{"formula": "MoPb2", "sg": "P6422, no. 181", "xc": "EAM (force field)", "C11 [GPa]": 139.2, "C12 [GPa]": 85.46, "C13 [GPa]": 59.49, "C33 [GPa]": 141.6, "C44 [GPa]": -37.14}
{"formula": "coloradoite (HgTe)", "lab value": "C11 53.86 GPa (single crystal, 290 K, ultrasonic), C12 36.76 GPa (single crystal, 290 K, ultrasonic)", "xc": "DFT-r2SCAN", "C11 [GPa]": 47.87, "C12 [GPa]": 36.23}
{"formula": "ordered Ta0.5Nb0.5Te4", "sg": "P422, no. 89", "xc": "SevenNet-0 (machine-learned potential)", "C11 [GPa]": 22.46, "C12 [GPa]": 26.82, "C13 [GPa]": 12.07, "C33 [GPa]": 31.44, "C44 [GPa]": 6.58}
{"formula": "FePd", "sg": "P63/mmc", "xc": "DFT-PBEsol", "C11 [GPa]": 305.6, "C12 [GPa]": 150.9, "C13 [GPa]": 110.9, "C33 [GPa]": 351.4, "C44 [GPa]": 67.17, "Hill-averaged Poisson ratio": 0.315}
{"formula": "CoPtNi", "sg": "P3m1, no. 156", "xc": "DFT-PBEsol", "C11 [GPa]": 452.8, "C12 [GPa]": 177.1, "C13 [GPa]": 139.1, "C33 [GPa]": 417.1, "C44 [GPa]": 92.98, "Hill-averaged Poisson ratio": 0.298}
{"formula": "Sr", "sg": "Fm-3m", "lab value": "C11 14.7 GPa (single crystal, 298 K), C12 9.9 GPa (single crystal, 298 K), C44 9.9 GPa (from measured phonon spectra)", "xc": "DFT (LDA)", "remark": "doubtful: differences from other cells or methods may come from unequal k-meshes, smearings or other settings", "C11 [GPa]": 21.60, "C12 [GPa]": 24.53, "C44 [GPa]": 19.06}
{"formula": "PdNiAl3", "sg": "P3m1, no. 156", "xc": "EAM (force field)", "C11 [GPa]": 80.69, "C12 [GPa]": 91.81, "C13 [GPa]": 64.89, "C33 [GPa]": 142.4, "C44 [GPa]": 13.74}
{"formula": "CaAg2P2", "sg": "I4/mmm", "xc": "SevenNet-l3i5 (machine-learned potential)", "C11 [GPa]": 100.1, "C12 [GPa]": 41.04, "C13 [GPa]": 52.01, "C33 [GPa]": 104.1, "C44 [GPa]": -1.98}
{"formula": "SrCdSnH2", "sg": "P3m1, no. 156", "xc": "PET-OMat-S (machine-learned potential)", "C11 [GPa]": 70.55, "C12 [GPa]": 39.72, "C13 [GPa]": 17.31, "C33 [GPa]": -3.84, "C44 [GPa]": -5.46}
{"formula": "NaGa3", "sg": "Fm-3m, no. 225", "xc": "MACE-MPA-0 (machine-learned potential)", "C11 [GPa]": 35.44, "C12 [GPa]": 37.94, "C44 [GPa]": 3.78}
{"formula": "ScZrTiTaO8", "sg": "I-4", "xc": "SevenNet-l3i5+D3(BJ) (machine-learned potential)", "C11 [GPa]": 350.2, "C12 [GPa]": 144.9, "C13 [GPa]": 127.7, "C33 [GPa]": 326.1, "C44 [GPa]": 29.83, "largest normal-mode wavenumber at the simulation cell's Brillouin-zone center [1/cm]": 752.7}
{"formula": "CdSnS2", "sg": "R3m, no. 160", "xc": "PET-OMat-S+D3(BJ) (machine-learned potential)", "C11 [GPa]": 15.92, "C12 [GPa]": -6.36, "C13 [GPa]": -1.97, "C33 [GPa]": 23.31, "C44 [GPa]": 0.25}
{"formula": "Mg", "sg": "Im-3m", "xc": "PET-OMAD-S (machine-learned potential)", "C11 [GPa]": 33.18, "C12 [GPa]": 34.87, "C44 [GPa]": 31.57}
{"formula": "Pb3HfZrTiO9", "sg": "P3m1", "xc": "SevenNet-0 (machine-learned potential)", "C11 [GPa]": 194.9, "C12 [GPa]": 110.7, "C13 [GPa]": 68.21, "C33 [GPa]": 181.2, "C44 [GPa]": -30.74, "largest normal-mode wavenumber at the simulation cell's Brillouin-zone center [1/cm]": 767.4}
{"formula": "NbMo2", "sg": "P-3m1, no. 164", "xc": "DFT-PBEsol", "remark": "doubtful: the cell is unstable against strain in DFT", "C11 [GPa]": 290.4, "C12 [GPa]": 198.8, "C13 [GPa]": 174.0, "C33 [GPa]": 350.7, "C44 [GPa]": -7.44}
{"formula": "cubic Na3SbS4", "xc": "PET-OMat-S (machine-learned potential)", "remark": "doubtful: the cell is unstable against strain in DFT", "C11 [GPa]": 31.69, "C12 [GPa]": 14.43, "C44 [GPa]": -4.27}